Calculated properties

Q: What does HSE give for double perovskite Ba2FeWO6 (Fm-3m)?
A: The atomic volume is 13.5 Å³/atom.
Measurements on it find a volume of 13.46 Å³/atom (diffraction).

Q: What does r²SCAN+D3 give for YAl3C3 (P63/mmc)?
A: The density is 3.95 g cm⁻³ and the energy above the lowest-energy combination of other phases is -112 meV/atom.